Calculated properties

## CoPtNi2 [#65]
r2SCAN meta-GGA results
net magnetic moment μ: 0.94 μ_B/atom

## Sc3InAl2N6 [#8]
DFT (PBEsol) results
lattice parameter a: 15.95 Å
b-axis length: 3.100 Å
lattice parameter c: 5.389 Å
density: 5.128 g/cm³
avg. NN distance rNN: 2.138 Å
interaxial angle β in the conventional cell: 109.6 degrees

## HfTi3O8 [#71], under uniaxial strain of +1.5% in the [010] direction
HSE06 hybrid DFT results
theoretical band gap: 3.48 eV

## stannite copper cadmium tin selenide
DFT (PBE) results
volume per atom: 25.4 Å³/atom
experimental value: volume = 24.26 Å³/atom (diffraction)

## Mg2ZnO3 [P-3m1], +1.6% uniaxial strain along [0001], other dimensions held
r2SCAN meta-GGA results
static εr: 14.6

## Ag3ClBr2 [#164]
r2SCAN meta-GGA results
remark: doubtful
hole conductivity effective mass (directional harmonic mean): 0.612 mₑ

## Fe2CoPd [#123]
PET-OMat-S (machine-learned potential) results
remark: without LO-TO splitting
highest phonon wavenumber at q = 0 (without LO–TO splitting): 243 cm^-1

## GaIn3As4 [#160]
MACE-MPA-0 (machine-learned potential) results
E_f: -0.25 eV atom⁻¹

## rhombohedral elemental bismuth [#166], uniaxial strain ∥ [1-100]: +3%, transverse dimensions constant
AM05 results
remark: doubtful
mean density of states in a window of roughly ±0.2 eV centred on EF: 0.085 states/eV per atom

## K6V2O7 [P21/c]
r2SCAN meta-GGA results
net magnetic moment μ: 0.00 μ_B/atom

## magnesium monosulfide (MgS) [#186]
DFT (PBE) results
volume per atom: 23.1 Å³/atom
experimental value: MgS (Fm-3m): volume = 17.61 Å³/atom (diffraction)

## Hf3SnO8 [#38], under uniaxial strain of +0.75% in the [001] direction
DFT (PBE) results
strain-induced change in total energy: 0.351 meV per atom
applied uniaxial stress (σ > 0 for tension): 1.665 GPa